DFT results

Within SevenNet-l3i5 (machine-learned potential), Cs2CaSnBr6 (space group P4/mmm) (at 1 GPa) is found to have an atomic volume of 38.1 Å3/atom.
orthorhombic TiMgH$_3$ (space group No. 63) was studied in PET-OMAD-S (machine-learned potential), where its atomic volume equals 8.8 Å3/atom.
Within rev-vdW-DF2, anti-NiAs-type NbN is found to have an atomic volume of 11.0 Å3/atom. In experiments on NbN (P63/mmc), the volume is 10.55 Å³/atom (diffraction).
Within DFT (PBEsol), orthorhombic SnCN$_2$H$_5$Cl$_3$ (space group No. 38) is found to have an atomic volume of 15.8 Å3/atom.
Within MACE-MPA-0+D3(BJ) (machine-learned potential), monoclinic W$_2$S$_3$Se (space group No. 8) is found to have an atomic volume of 18.4 Å3/atom.
InAlN2 (space group P3m1) was studied in DFT (PBEsol), where its atomic volume equals 12.9 Å3/atom.
Within PET-OMat-S (machine-learned potential), tetragonal CeO$_2$ (space group No. 136) is found to have an atomic volume of 16.1 Å3/atom. In the lab, CeO2 (Fm-3m) shows a volume of 13.20 Å³/atom (diffraction).
Within AM05, tetragonal HfSiO$_4$ (space group No. 115) (at 20 GPa) is found to have an atomic volume of 9.0 Å3/atom. Experiment gives HfSiO4 (I41/amd) at ambient pressure a volume of 10.73 Å³/atom (diffraction).
Within MACE-MPA-0+D3(BJ) (machine-learned potential), hexagonal AgCl (space group No. 194) is found to have an atomic volume of 25.2 Å3/atom. In the lab, AgCl (Fm-3m) shows a volume of 21.33 Å³/atom (diffraction).
Within PET-OMat-S (machine-learned potential), rhombohedral WTaC$_2$ (space group No. 166) (+1.6% uniaxial strain along [1-100]) is found to have an atomic volume of 10.9 Å3/atom.
orthorhombic Zn$_3$S$_2$Se (space group No. 21) was studied in MACE-MPA-0+D3(BJ) (machine-learned potential), where its atomic volume equals 18.7 Å3/atom.
Within DFT (PBE), tetragonal Zr$_3$HfO$_8$ (space group No. 115) (-3% uniaxial strain along [001]) is found to have an atomic volume of 11.2 Å3/atom.